Computed values

Cu$_{5}$FeBaAs$_{2}$ (P4/mmm) / PET-OMat, harmonic (on a structure that the potential relaxed and DFT didn't) / wavenumber of the lowest-lying q = 0 optical phonon computed with an ML potential (negative for an unstable mode) -23 cm^-1 / ML-potential frequency of the top Gamma-point phonon excluding the LO shift 266 cm^-1 / lowest vibrational wavenumber among modes that double the unit cell (machine-learned force field, negative when imaginary) -25 cm^-1 / largest imaginary phonon frequency from a machine-learning potential (given as negative, 0 if none) -25 cm^-1 / MLIP maximum phonon frequency 286 cm^-1
NpIr2Ge2 (P4/nmm) / DFT (PBEsol) / Hubbard-I f-to-conduction-band excitation energy 0.6 eV
EuRe2Os2B4 (P-4) / DFT (r2SCAN) / incompressibility 258 GPa
T2-Nb$_{5}$SiB$_{2}$ / the RPA on formation and cohesion (on PBEsol's orbitals) / formation energy in the random phase approximation -0.72 eV/atom
Co$_{4}$Cs$_{6}$O$_{11}$ (C2/m) / r2SCAN+U / V/N 22.6 Å^3/atom
Ti$_{3}$MnO$_{6}$ (P1) / r2SCAN+U / V/N 10.8 Å^3/atom
Rh$_{2}$Ge$_{3}$Se$_{3}$ (R-3) / r2SCAN+rVV10 / heat of formation -0.48 eV/atom
ZnPbCs$_{2}$F$_{6}$ (Fm-3m) / HISS / theoretical HISS band gap 6.42 eV / theoretical E$_{g}$^dir − E$_{g}$ (HISS) 0.63 eV
Ca4Ta2O9 (P3) / hybrid DFT (HSE06) / theoretical direct band gap 5.80 eV
Sr2ScOsO6 (P-1) / DFT (r2SCAN) / theoretical electronic band gap 0.61 eV
Tl$_{2}$AcNa (Fm-3m) / r2SCAN+rVV10 / magnetization M 0.00 μB/atom
CsCu4Se3 (P4/mmm) / DFT (r2SCAN) / magnetization M 0.00 μB/atom
Ni$_{2}$LiF$_{6}$ (P312) / r2SCAN+U / density ρ 4.07 g/cm3
CuMgP (Pnma) / r2SCAN+rVV10 / heat of formation -0.51 eV/atom
FeSnO4H (Pmc21) / r2SCAN+U / magnetization M 0.00 μB/atom
Al$_{3}$CuRh$_{4}$ (P4/mmm) / DFT (r2SCAN) / V/N 13.1 Å^3/atom
elpasolite AlNaK$_{2}$F$_{6}$ / r2SCAN+rVV10 / heat of formation -3.52 eV/atom
AgBiSn2Se4 (Cmmm) / r2SCAN+rVV10 / density ρ 7.06 g/cm3 / signed distance to the hull of all other phases (positive above) 34 meV/atom / cohesive energy 3.30 eV/atom / N(E$_{F}$) 0.08 per eV per atom
Al$_{2}$GaN$_{3}$ (Cm) / hybrid DFT (HSE06) / theoretical electronic band gap 4.72 eV; vs experiment: Al2GaN3 (alloy, P63mc): band gap = 4.87 eV (film, optical transmittance and reflectance)
CdMgSi$_{2}$P$_{4}$ (Pc), gap: HSE06, wavelength: 589, thickness: 500 / DFT (r2SCAN) / theoretical Kane energy E$_{P}$ of the lowest direct interband transition 0.00 eV
K3Pd(CN)3 (P-62m) / DFT (r2SCAN) / heat of formation -0.38 eV/atom
AlGaCe$_{3}$Si$_{4}$ (Amm2) / DFT (r2SCAN) / heat of formation -0.70 eV/atom
CdZnO$_{4}$H$_{4}$ (P2$_{1}$) / r2SCAN+D4 / signed distance to the hull of all other phases (positive above) 28 meV/atom
Co$_{4}$Fe$_{2}$ZrP$_{4}$ (Amm2) / DFT (r2SCAN) / heat of formation -0.63 eV/atom